Computed values

Compound & Symmetry & System & Functional & Remark & Result & experiment \\
\hline
lithium chloride & P3m1 & - & DFT (PBE) & - & calculated widest gap near the Fermi level 5.949 eV; calculated gap between filled and empty levels 5.949 eV & LiCl (rock salt, Fm-3m): band gap = 9.4 eV (mostly low-temperature values) \\
SnBiSbTe4 & R3m & sheet, 1 layer & DFT-LDA & doubtful & electron affinity 4.51 eV & - \\
Al$_{3}$AsSb$_{2}$(11$\bar{2}$0) slab & P3m1 & 4.2 Å thick & DFT (PBEsol) & - & mean distance to the nearest neighbour 2.517 Å; distance between the film's outermost nuclei 2.875 Å; shortest distance between two atoms 2.405 Å & - \\
TaNbMo$_{3}$ & R3m & - & DFT (PBE) & without LO-TO splitting & top optical phonon 237 cm-1 & - \\
chalcopyrite AgGaS2 & I-42d & (110) surface, 4.1 Å film & PBE0@PBE & - & calculated band gap 4.28 eV & bulk AgGaS2 (chalcopyrite, I-42d): band gap = 2.7 eV (298 K) \\
InAl$_{3}$O$_{6}$ & R3 & neutral point defect $\mathrm{V_{Al}}$ (site 1 of 3), 40-atom host supercell & WC & - & net spin moment of the cell 3 μB; largest spin moment on one atom 0.422 μB & - \\
Sn$_{4}$GeSeTe$_{4}$(11$\bar{2}$0) slab & R3m & 6.5 Å thick & WC & - & ionization energy 4.73 eV & - \\
In$_{2}$Ga$_{5}$P$_{5}$As$_{2}$ & R3m & - & PET-OMat-S (machine-learned potential) & - & shear modulus (Hill average) 37.65 GPa; Young's modulus (Hill average) 94.50 GPa; elastic constant C11 119.8 GPa; elastic constant C12 37.79 GPa; elastic constant C13 32.40 GPa; elastic constant C33 133.8 GPa & - \\
ScInN$_{2}$(010) slab & Pmmn & 6.9 Å thick & DFT (PBE) & - & electron affinity 3.00 eV & - \\
NbMo$_{2}$ & P$\bar{3}$m1 & - & DFT (PBE) & - & density of states within about 0.2 eV of the Fermi level 0.557 states/eV per atom & - \\
CrVO$_{3}$ & R3c & - & r2SCAN meta-GGA & not the ground state & largest spin moment on one atom 2.967 μB & - \\
MoSeTe & P$\bar{3}$m1 & 2D slab, 1L & rev-vdW-DF2 & - & hole mass (harmonic mean over directions) 0.852 m_e & - \\
Ga$_{4}$P$_{2}$AsSb(11$\bar{2}$0) slab & R3m & 4.0 Å thick & MACE-MPA-0 (machine-learned potential) & - & surface energy 0.48 J/m2 & - \\
In$_{2}$PAs(11$\bar{2}$0) slab & P3m1 & 6.3 Å thick & DFT (PBEsol) & - & ionization energy 5.36 eV & - \\
Nb$_{2}$AsP & Imm2 & - & DFT (PBE) & doubtful & density of states within about 0.2 eV of the Fermi level 0.182 states/eV per atom & - \\
4H-NbSe2 & P-6m2 & sheet, 2 layers & LDA+SOC & - & calculated band gap 0.00 eV & bulk NbSe2 (P-6m2): band gap = 0 eV (a metal, no gap) \\
GaAlAs$_{2}$(010) slab & Cm & 6.0 Å thick & DFT (PBEsol) & - & calculated smallest direct gap 0.380 eV & - \\
Ga5PAs4 & R3m & - & WC & - & mean electron mass 0.05 m_e & - \\
zinc-blende ZnO & - & - & DFT (PBE) & - & calculated widest gap near the Fermi level 0.659 eV; calculated gap between filled and empty levels 0.659 eV & band gap = 3.27 eV (zinc blende) \\
sodium yttrium sulfide & R$\bar{3}$m & neutral point defect $\mathrm{Na_{Y}}$, 28-atom host supercell & r2SCAN meta-GGA & - & mean outward shift of the defect site's first shell of neighbours 0.107 Å; largest shift of a host atom 0.112 Å & - \\
beta-trisilicon tetranitride & - & neutral point defect $\mathrm{O_{i}}$, supercell of 28 atoms, under nitrogen-rich conditions & PBE+D3(BJ) & doubtful: it includes the strain energy of another functional's geometry & defect formation energy 1.54 eV & - \\
Ti$_{2}$SiGe & Cmmm & - & vdW-DF-C09 & - & density of states within about 0.2 eV of the Fermi level 0.571 states/eV per atom & - \\
scandium orthoaluminate & R3c & - & DFT (PBEsol) & - & energy of formation -3.34 eV/atom & - \\
VCr & Pm-3m & Pt substituting for Cr, 1 in 16 & DFT (PBEsol) & - & lattice constant a 2.887 Å; mean distance from the doped site to its 8 nearest neighbours 2.563 Å; change in volume per atom 1.044 % & - \\
YBa2Cu3O7 & Pmmm & Cl substituting for O (site 3 of 4), 14.3% Cl & r2SCAN meta-GGA & - & mean distance from the doped site to its 2 nearest neighbours 2.375 Å; change in volume per atom 17.80 % & - \\
In$_{2}$AlN$_{3}$ & P3m1 & point defect $\mathrm{Ge_{N}}$ (next to 4 In), x_Ge = 16.7% & HSE06 hybrid DFT & doubtful: the moment doesn't fit the electron count, so bands are partly filled on this k-mesh & calculated gap between filled and empty levels 0.000 eV; net spin moment of the cell 0.520 μB; largest spin moment on one atom 0.105 μB & - \\
MAX-phase Ta$_{2}$GaC & - & point defect $\mathrm{N_{C}}$, 1/8 substitution & DFT (PBEsol) & - & density of states within about 0.4 eV of the Fermi level 0.360 states/eV per atom & - \\
NbWSe$_{2}$Te$_{2}$ & P$\bar{6}$m2 & neutral point defect $\mathrm{V_{Se}}$, 24-atom host supercell & DFT-LDA & doubtful & density of states within about 0.4 eV of the Fermi level 0.310 states/eV per atom & - \\
cubic mercuric telluride(110) slab & F$\bar{4}$3m & 11.8 Å thick & HSEsol & - & calculated band gap 0.85 eV & bulk HgTe (zincblende, F-43m): band gap = 0.0 eV (298 K, zero-gap, direct) \\
TaMoN$_{2}$ & P$\bar{6}$m2 & neutral point defect $\mathrm{V_{Mo}}$, 36-atom host supercell & DFT (PBEsol) & - & mean outward shift of the defect site's first shell of neighbours 0.054 Å; largest shift of a host atom 0.124 Å & - \\
germanium monotelluride & P6$_{3}$/mmc & - & DFT (PBEsol) & - & volume 26.0 Å³/atom & GeTe (Fm-3m): volume = 26.81 Å³/atom (diffraction) \\
Li$_{16}$Nb$_{2}$N$_{8}$O & R$\bar{3}$ & neutral point defect $\mathrm{V_{Li}}$ (next to 6 Li and 4 N), 27-atom host supercell & DFT (PBE) & - & calculated widest gap near the Fermi level 3.422 eV; calculated gap between filled and empty levels 0.000 eV & - \\